Within PET-OMat-S+D3(BJ) (machine-learned potential), B1 Cl2 F1 in Cmcm, No. 63 (at 1.5 GPa) is found to have a lowest zone-center optical phonon frequency (negative if imaginary) of 37.33 cm⁻¹.
Within PET-OMat-S (machine-learned potential), Ba4 Cl3 I2 Sb1 in Cm, No. 8 (remark: doubtful: the cell and its end members may not have kept one structure) is found to have a ΔH_mix relative to Ba4SbI5 (C2/m) and Ba4SbCl5 (C2/m) of 17.47 meV/atom.
Within AM05, Ag1 Al1 Zr2 in P4/mmm, No. 123 (+1.5% uniaxial strain along [110]) (remark: doubtful: the average over energy may be far from the value at the Fermi level itself, and can even change the other way) is found to have a near-Fermi-level density of states (DOS, window half-width ≈ 0.2 eV) of 0.794 states/eV per atom.
B2 Fe2 In1 in Cmmm, No. 65 was studied in r2SCAN+rVV10 (remark: not the ground state), where its near-Fermi-level density of states (DOS, window half-width ≈ 0.2 eV) equals 0.271 states/eV per atom, its spin polarization near the Fermi level equals -4.47 % and its maximum spin magnetic moment on a single atom equals 1.592 μ_B.
Within r2SCAN meta-GGA, hafnon (hafnium silicate) (-2% uniaxial strain along [110]) is found to have a volume of 10.7 Å³ per atom. In the lab, unstrained HfSiO4 (I41/amd) shows a volume of 10.73 Å³/atom (diffraction).
Within GW (G0W0@r2SCAN), Al2 As1 Ga1 P2 in Imm2, No. 44 is found to have a calculated electronic band gap of 2.23 eV.
BeHg3Te4 in P3m1 was studied in DFT (PBEsol), where its calculated electronic band gap equals 0.00 eV.
Pt2Pd3 in I4/mmm was studied in r2SCAN-L, where its volume equals 15.4 Å³ per atom.